Cd3ZnS4 [Pm], neutral Cd vacancy (site 2 of 6), 32-atom cell by CAM-B3LYP (remark: doubtful: the run may have ended in a false, metastable or unconverged electronic or spin state) -> calculated largest energy gap near the Fermi level 2.030 eV, calculated HOMO-LUMO gap 0.000 eV
Cs2SeF2Cl4 [I4/mmm], Sb substituting for Se, 1 in 4 by DD-PBE0 (remark: doubtful) -> calculated largest energy gap near the Fermi level 2.614 eV
ReOCl4 [#79] by optB86b-vdW (remark: doubtful) -> calculated largest energy gap near the Fermi level 0.685 eV
In5Ga2P5As2 [Cm], Zn substituting for In (site 1 of 5), 1 in 15 by r²SCAN (remark: doubtful) -> calculated largest energy gap near the Fermi level 0.530 eV
zinc-blende GaP [F-43m], Na substituting for Ga, 25% Na by HISS -> calculated largest energy gap near the Fermi level 1.721 eV, calculated HOMO-LUMO gap 1.721 eV; vs measured: undoped GaP (zincblende, F-43m): band gap 2.25 eV (indirect)
Ca3BSbO3 [P63/mmc], P substituting for O, 1 in 18 by r²SCAN+D3(BJ)-ATM -> calculated largest energy gap near the Fermi level 2.030 eV, calculated HOMO-LUMO gap 0.000 eV
Na2SO3 (sodium sulphite) [#147], neutral Na vacancy defect (Vac_Na) (site 3 of 3), 36 atoms/cell by r²SCAN (remark: doubtful) -> calculated largest energy gap near the Fermi level 4.600 eV, calculated HOMO-LUMO gap 0.795 eV
Li2TiTeO6 [R3], Mn substituting for Li (3-fold site), 1 in 8 by HSE (remark: doubtful: the moment doesn't fit the electron count, so bands are partly filled on this k-mesh) -> calculated largest energy gap near the Fermi level 2.275 eV, calculated HOMO-LUMO gap 0.000 eV, total magnetic moment per cell 4.75 μ_B, largest on-site spin moment 4.540 μ_B; vs measured: undoped Li2TiTeO6 (Pnn2): band gap 3.67 eV
MgTe (magnesium telluride) [#216], substitutional Zr on the Mg site (Zr_Mg), on 1 of 16 sublattice sites by GGA-PBEsol -> calculated largest energy gap near the Fermi level 2.213 eV, calculated HOMO-LUMO gap 0.116 eV; vs measured: undoped MgTe (F-43m): band gap 3.6 eV
Cd2SPo [#122], substitutional Se on the Po site (Se_Po), on 1 of 8 sublattice sites by HSE -> calculated largest energy gap near the Fermi level 0.842 eV, calculated HOMO-LUMO gap 0.842 eV
MnP4 [Cc], Fe substituting for Mn (site 2 of 2), 1 in 8 by r²SCAN -> calculated largest energy gap near the Fermi level 0.613 eV, calculated HOMO-LUMO gap 0.613 eV; vs measured: undoped MnP4 (monoclinic 8-layer (8L), C2/c): band gap 0.28 eV (single crystal, thermal gap, twice the resistivity activation energy, resistivity vs temperature)
CaCrF6 [R-3], neutral Ca vacancy, 32-atom cell by LC-ωPBE (remark: doubtful) -> calculated largest energy gap near the Fermi level 3.455 eV